Computed values

Within PBEsol+D3, the point defect V_S× in demicheleite-(Cl) (BiSCl) (space group #62) (cell size N_atoms = 24) is found to have a calculated largest energy gap near the Fermi level of 1.476 eV and a calculated HOMO-LUMO gap of 1.476 eV. Experimentally, undoped BiSCl (Pnma) has a band gap of 1.89 eV (experimental value quoted from Springer Materials).